DFT results

compound, symmetry, system, functional, mean atomic volume [A^3/atom], expt.
Si7C, "P-43m, no. 215", -, DFT (PBEsol), 17.2, -
AgSiF6, P-1, -, DFT (PBE), 13.5, -
ZnTe, P63mc, -, RPBE, 30.6, ZnTe (F-43m): volume 28.22 Å³/atom (diffraction)
RuMo, P4/mmm, -, SevenNet-l3i5 (machine-learned potential), 14.9, -
Ag2CuSn, P-6m2, at 4 GPa, DFT (PBE), 17.8, -
ZrBr, "R-3m, no. 166", -, PBE+D3(BJ), 24.5, volume 24.86 Å³/atom (diffraction)
Al3Pt2, "R-3m, no. 166", -, SevenNet-l3i5 (machine-learned potential), 15.5, -
Mg2CdZnO4, "P4mm, no. 99", uniaxial strain ε = +0.8% along [110], PW91, 11.0, -